Simulation summary

SG4 gives chalcopyrite silver aluminum ditelluride a calculated widest DOS gap near the Fermi level E_F of 1.117 eV and a calculated highest occupied to lowest unoccupied eigenvalue gap of 1.117 eV. In the lab, it shows a band gap of 2.35 eV.
hybrid DFT (HSE06) predicts that the Ga_Cd defect in AgCdAlTe3 (space group Cm, monoclinic) (substituted fraction x = 1/6) has a calculated widest DOS gap near the Fermi level E_F of 0.670 eV and a calculated highest occupied to lowest unoccupied eigenvalue gap of 0.000 eV.